| Formula | Symmetry | Case | Method | Remark | Result | expt. |
|---|---|---|---|---|---|---|
| MgHgS2 | R-3m | at 6 GPa | HSE06 | - | cell length a 3.756 Å; unit cell dimension c 21.30 Å; density 5.532 g/cm³; mean nearest-neighbour (NN) spacing 2.342 Å; shortest bond length from S to its first coordination sphere 2.285 Å; d_max from S to its first coordination shell 2.511 Å | - |
| Ga2CS | I-42d, no. 122 | (100) plane strained biaxially by -2.4% | PBEsol+D3(BJ) | - | strain energy 10.78 meV atom⁻¹; half-trace of the in-plane stress tensor (compression negative) -4.779 GPa | - |
| Ti5GaAl4 | P4/mmm | - | PBEsol | - | mean atomic volume 15.6 Å^3/atom | - |
| TaTi2Si3C6 | P3m1, no. 156 | - | PET-MAD-S 1.6 (machine-learned potential) | - | formation energy per atom -0.23 eV/atom | - |
| GaAlNAs | P3m1 | - | HSE06 | without LO-TO splitting | highest optical phonon frequency at Γ 729 cm-1 | - |
| Ru-Ni-Cu compound Ru2NiCu | R-3m, no. 166 | - | PET-OMat-S (machine-learned potential) | - | Voigt–Reuss–Hill shear modulus 103.6 GPa; VRH Young's modulus 268.4 GPa; elastic stiffness coefficient c11 392.4 GPa; elastic stiffness coefficient c12 156.1 GPa; elastic stiffness coefficient c13 126.5 GPa; elastic stiffness coefficient c33 368.2 GPa | - |
| barium strontium zinc oxide Ba2SrZn3O6 | C2, no. 5 | - | SCAN+rVV10 | - | formation energy per atom -2.35 eV/atom | - |
| silver copper indium sulfide AgCuIn2S4 | I-4, no. 82 | - | r²SCAN | - | mean atomic volume 22.8 Å^3/atom | - |
| B4PAsSb2 | R3m | +0.5% uniaxial strain along [11-20] | HSE06 | - | lowest zone-center optical phonon frequency (negative if imaginary) 83.99 cm-1 | - |
| La4In4SeS | C2/m, no. 12 | - | r²SCAN | - | formation energy per atom -1.31 eV/atom | - |
| Ga2Al2N3Sb | Cmm2, no. 35 | - | r²SCAN | - | Debye temperature (elastic) 439.6 K | - |
| FeCN2 | P-6m2, no. 187 | - | r²SCAN | doubtful: the run may have ended in a false, metastable or unconverged electronic or spin state | formation energy per atom 0.02 eV/atom | - |
| MgZn4SSe4 | I-4m2, no. 119 | - | PBEsol | - | hole conductivity effective mass (directional harmonic mean) 0.300 m_e; Voigt–Reuss–Hill shear modulus 25.29 GPa; VRH Young's modulus 66.96 GPa; elastic stiffness coefficient c11 106.3 GPa; elastic stiffness coefficient c12 30.67 GPa | - |
| Ba4AsSe2Br | P2/m, no. 10 | - | WC | - | calculated band gap Eg 0.46 eV | - |
| lanthanum copper nitride LaCuN | P42/mmc, no. 131 | - | HSE06 | - | mean density of states in a window of roughly ±0.2 eV centred on EF 0.489 states/eV per atom | - |
| titanium tantalum carbide TiTa2C2 | Immm, no. 71 | - | r²SCAN | without LO-TO splitting | highest optical phonon frequency at Γ 652 cm-1 | - |
| magnesium zinc oxide MgZn2O3 | P3m1, no. 156 | biaxially strained by +3% in the (0001) plane, cell otherwise fixed | r2SCANh | - | calculated band gap Eg 2.52 eV | MgZn2O3 (alloy, P63mc): band gap = 3.99 eV (film, optical transmission) |
| Zn2SnGePAs3 | P1, no. 1 | - | optB88-vdW | - | mean atomic volume 24.4 Å^3/atom | - |
| potassium yttrium bismuth telluride K2YBiTe4 | P2/m, no. 10 | - | v2-sregTM | - | hole conductivity effective mass (directional harmonic mean) 0.633 m_e | - |
| Ti-Zn-Al compound Ti2ZnAl | I4/mmm, no. 139 | - | HSE06 | - | calculated band gap Eg 0.00 eV | - |
| LiSr2AgO4 | P4/mmm | - | PBEsol | - | formation energy per atom -1.92 eV/atom | - |
| Mg4Cd2TeSe5 | P1 | - | PET-OMAD-S (machine-learned potential) | - | formation energy per atom -0.94 eV/atom | - |
| GeSi8C | R3m, no. 160 | under an applied pressure of 16 GPa | LDA | - | mean atomic volume 15.7 Å^3/atom | - |
| SnSe2O6 | P21/c, no. 14 | - | PBEsol | - | mean atomic volume 15.1 Å^3/atom | - |
| Sc-Ni-Ir compound Sc2NiIr | Cmmm, no. 65 | - | PBEsol+DMFT | - | largest screened d-shell local moment in the paramagnetic phase 0.095 μ_B; largest instantaneous d-shell magnetic moment 1.008 μ_B; quasiparticle mass renormalisation 1.156 | - |
| lanthanum iridium bismuth oxide LaIrBiO6 | P312, no. 149 | - | PBEsol | - | mean density of states in a window of roughly ±0.2 eV centred on EF 0.546 states/eV per atom; spin polarization near EF -39.90 %; highest spin magnetic moment among all atomic sites 0.433 μ_B | - |
| Al4PN3 | P-43m | - | HSE06 | - | me* 0.22 m_e | - |
| Ca3La3As2PS3 | Cm, no. 8 | - | AM05 | - | mean atomic volume 25.9 Å^3/atom | - |
| Rb2Ca2SbBi | P4mm, no. 99 | - | rev-vdW-DF2 | doubtful | hole conductivity effective mass (directional harmonic mean) 2.508 m_e | - |
| YRu2Sb2 | I4/mmm | - | PBEsol | - | elastic stiffness coefficient c33 208.6 GPa; elastic stiffness coefficient c44 33.99 GPa; direction-averaged Drude plasma frequency 3.699 eV; unscreened plasma energy in the basal plane 2.995 eV; ωp ∥ c 4.808 eV; (ρλ)_avg over directions 18.72 10⁻¹⁶ Ω m² | - |
| In4BPSb4 | R3m | - | SevenNet-l3i5 (machine-learned potential) | - | bulk modulus 37 GPa | - |
| In3O4I | P4/mmm, no. 123 | - | LDA | - | mean density of states in a window of roughly ±0.2 eV centred on EF 0.166 states/eV per atom | - |